Simulation summary

| formula | space group | functional | volume [A^3/atom] | expt. |
|---|---|---|---|---|
| ordered Na0.5Li0.5O | Cm | SevenNet-0+D3(BJ) (machine-learned potential) | 10.4 | - |
| Ni2TiZrGe2 | P-4m2 | LDA | 15.2 | - |
| NaK2P | P6_3mc | PBEsol | 31.2 | - |
| Ti2ZrMoSe8 | C2/m | rVV10 | 23.1 | - |
| MgPbF6 | R-3 | PBEsol | 14.3 | volume = 13.88 Å³/atom (diffraction) |
| VRh2 | Pnma | PET-OMat-S (machine-learned potential) | 13.9 | - |
| CaCsHF2 | P4/mmm | revTPSS | 19.0 | - |
| rubidium tetrabromoaurate | P2_1/c | HSE06 | 36.9 | volume = 33.87 Å³/atom (diffraction) |
| Ga2InN3 | Pmn2_1 | HSE06 | 12.6 | - |
| NiIr2O6 | P4_2/mnm | PET-OMat-S (machine-learned potential) | 10.8 | - |
| ordered InTe0.5S0.5 | Ima2 | LDA | 26.5 | - |
| Au2Sb | P63/mmc | r2SCAN+SOC | 21.7 | - |
| Sn4AuNi | P2_1/c | r2SCAN | 23.2 | - |
| Ag4Au5Pt | P4/mmm | PBEsol | 16.6 | - |
| Sr3CoC3N3 | P63/m | PBEsol | 17.2 | - |
| GaHf4GeB2 | Amm2 | PBEsol | 16.9 | - |
| Pd2Eu5 | C2/c | PBEsol | 29.5 | - |
| RhAsTe | P2_1/c | MACE-MPA-0 (machine-learned potential) | 21.0 | - |
| HfSc3O6 | P2_1/m | HSE06 | 10.9 | - |
| FrHO | Cmc2_1 | HSE06 | 21.0 | - |
| tin carbide | R-3m | PBEsol | 16.4 | - |
| TaTi2Fe | Ama2 | PBEsol | 14.8 | - |
| AuGaY2 | Amm2 | PET-OMAD-S (machine-learned potential) | 23.0 | - |
| Zr2Ta3Si4 | P21/c | HSE12s | 16.4 | - |